DFT results

At the MACE-MPA-0 (machine-learned potential) level, a Zn2MgO3(11-20) slab in P3m1 (9.7 Å film) shows a surface energy σ of 1.07 J m-2. At the HSE06@PBE level, a neutral vacant Te site (next to 1 Bi and 2 Sb) in BiSb3Se3Te3 in Pm (40-atom cell) shows a theoretical maximum gap around the Fermi energy of 0.501 eV and a theoretical HOMO-LUMO energy gap ΔEHL of 0.501 eV. According to r2SCAN, KGeI3 in R3m has a theoretical band gap of 1.28 eV. At the LDA (VWN) level, AuPd in R-3m (under -0.5% of biaxial strain in the (0001) plane ({111} on the underlying cubic axes)) (remark: doubtful) shows a density of electronic states g(E) within roughly 0.4 eV on either side of the Fermi level of 0.655 states/eV per atom. According to PBEsol, a Ni2GeSi(010) slab in Pmc2_1 (11.5 Å film) has a work function Φ of 4.46 eV. According to PBE, a B20 MnSi(001) slab in P2_13 (4.5 Å film) has a density of electronic states g(E) within roughly 0.2 eV on either side of the Fermi level of 0.635 states/eV per atom, a degree of spin polarisation around EF of -19.52 % and a maximum local spin moment of 2.741 Bohr magnetons. At the PBE0@PBE level, PdK2C2 in P-3m1 shows a theoretical maximum gap around the Fermi energy of 3.135 eV and a theoretical HOMO-LUMO energy gap ΔEHL of 3.135 eV. Experiment gives it an optical gap of 2.55 eV (at the absorption edge's inflection point, at an unstated temperature, by diffuse reflectance, on a powder). At the PBEsol level, a wurtzite InSb(10-10) slab in P6_3mc (12.0 Å film) shows a surface energy σ of 0.38 J m-2. At the LDA level, MgCdSn2O6 in R3 shows a volume per atom of 11.8 Å3/atom. According to PET-OMAD-S+D3(BJ) (machine-learned potential), GaInSSe in R3m has a bulk modulus B of 34 GPa. At the PBEsol level, the (110) surface of L10 FePt in P4/mmm (7.6 Å film) shows a theoretical band gap of 0.00 eV. At the PBEsol level, the (110) surface of Zr2CN in P4/mmm (13.8 Å film) shows a surface energy σ of 1.67 J m-2.